Within r2SCAN+D3(BJ), GeS2 (P4_2/nmc, No. 137) is found to have a mean atomic volume of 22.1 Å^3/atom. When GeS2 (I-42d) is measured, the volume is 22.88 Å³/atom (diffraction).